r2SCAN+U+rVV10 gives FeWO4Cl (space group P4/nmm) a volume per atom of 16.4 Å^3/atom.

DFT-PBE predicts that barium lead titanium oxide (Ba2PbTiO6) (space group Fm-3m, no. 225) has a shear modulus G of 77.8 GPa and a modulus of elasticity of 195 GPa.

hybrid DFT (HSE06) gives NaLu2HF6 (space group P1, no. 1) a heat of formation of -3.46 eV atom⁻¹.

r2SCAN+rVV10 gives CaY2Te4 (space group R-3m) a heat of formation of -1.70 eV atom⁻¹.

r2SCAN+rVV10 gives PbMgGe2O6 (space group R-3, no. 148) a theoretical band gap Eg of 3.59 eV.

DFT (r2SCAN) predicts that barium strontium niobium oxide (Ba2SrNb2O8) (space group P21, no. 4) has a volume per atom of 16.8 Å^3/atom.

r2SCAN+U gives barium iron oxide (BaFeO3) (space group C2/m, no. 12) a volume per atom of 13.5 Å^3/atom. When BaFeO3 (R3m) is measured, the volume is 13.08 Å³/atom (293 K, diffraction).

r2SCAN+rVV10 gives Rb2NiVCl6 (space group Fm-3m) a crystallographic density Dx of 3.50 g/cm^3, a decomposition energy ΔEd (compound minus competing phases) of 58 meV/atom and a cohesive energy (E_coh) of 3.72 eV atom⁻¹.

hybrid DFT (HSE06) predicts that In4SnTeSe4 (space group R3m, no. 160) has a theoretical smallest direct gap of 0.72 eV.

DFT-PBE gives nickel(II) metaphosphate (space group C2, no. 5) a volume per atom of 27.9 Å^3/atom.

DFT (r2SCAN) gives TaNi3Al2 intermetallic (space group P-3m1, no. 164) a crystallographic density Dx of 8.94 g/cm^3, a decomposition energy ΔEd (compound minus competing phases) of 42 meV/atom, a cohesive energy (E_coh) of 5.35 eV atom⁻¹ and a DOS at EF of 0.40 per eV per atom.

DFT (r2SCAN) gives cesium yttrium manganese selenide (CsYMnSe3) (space group Cmcm, no. 63) a volume per atom of 31.1 Å^3/atom.

DFT (r2SCAN) gives RbLi2YF6 (space group P21/m) a volume per atom of 12.4 Å^3/atom.

hybrid DFT (HSE06) predicts that calcium metatantalate (space group Pmc21, no. 26) has a theoretical band gap Eg of 4.57 eV. Measurements on CaTa2O6 (phase not stated) find a band gap of 4.0 eV.

r2SCAN+rVV10 gives KWOF5 (space group I4mm, no. 107) a volume per atom of 22.6 Å^3/atom.

r2SCAN+rVV10 predicts that TlC6F (space group P3m1) has a crystallographic density Dx of 4.67 g/cm^3, a decomposition energy ΔEd (compound minus competing phases) of 65 meV/atom and a cohesive energy (E_coh) of 6.59 eV atom⁻¹.

hybrid DFT (HSE06) gives beryllium indium aluminum telluride (BeInAlTe4) (space group I-4, no. 82) a theoretical band gap Eg of 1.77 eV.

DFT (r2SCAN) predicts that distorted rutile molybdenum(IV) oxide has a magnetic moment per atom of 0.00 μ_B/atom.

r2SCAN+rVV10 predicts that cesium silver bismuth fluoride (Cs2AgBiF6) (space group Fm-3m, no. 225) has a heat of formation of -2.52 eV atom⁻¹.

DFT (r2SCAN) predicts that AlSiCN (space group P3m1) has a bulk modulus of 217 GPa, a shear modulus G of 160 GPa and a modulus of elasticity of 385 GPa.

hybrid DFT (HSE06) gives BaSrScTaO6 (space group I-4, no. 82) a heat of formation of -3.31 eV atom⁻¹.

DFT (r2SCAN) gives lithium manganese cadmium phosphide (Li2Mn4CdP4) (space group P222, no. 16) a theoretical band gap Eg of 0.65 eV.

r2SCAN+U predicts that Mn2Ge3O8 (space group C2/m, no. 12) has a maximum local magnetic moment of 4.19 Bohr magnetons, a μ0M of 0.00 T and a min(E_non-FM) − EFM of -3 meV per magnetic atom.

DFT-PBEsol predicts that lithium cobalt silicide (LiCoSi) (space group P4/nmm, no. 129) has a crystallographic density Dx of 3.78 g/cm^3 and a DOS at EF of 0.26 per eV per atom.

DFT (r2SCAN) predicts that SrPtAl (space group Pnma) has a density-of-states ratio g(EF)/⟨g(E)⟩ (average taken on the fuller side) of 0.95 and a mean DOS on the fuller side of the Fermi level of 0.51 per eV per atom.

r2SCAN+rVV10 gives strontium calcium oxide (SrCaO2) (space group R-3m, no. 166) a heat of formation of -3.13 eV atom⁻¹.

DFT (r2SCAN) predicts that calcium iron platinum oxide (CaFe2PtO6) (space group C2/c, no. 15) has a volume per atom of 12.3 Å^3/atom.

r2SCAN+rVV10 predicts that niobium tungsten sulfide (NbWS4) (space group Pm, no. 6) has a magnetic moment per atom of 0.00 μ_B/atom.

r2SCAN+rVV10 predicts that barium chromium fluoride (BaCrF5) (space group C2/c, no. 15) has a heat of formation of -3.63 eV atom⁻¹.

DFT (r2SCAN) predicts that LiRhSn4 (space group I4/mcm) has a bulk modulus B0 of 72 GPa.

r2SCAN+rVV10 predicts that thallium manganese tin telluride (Tl2MnSnTe4) (space group I-42m, no. 121) has a bulk modulus B0 of 27 GPa.

DFT (r2SCAN) predicts that Ba3Ir7Zn4In4 intermetallic (space group Cmmm, no. 65) has a magnetic moment per atom of 0.04 μ_B/atom.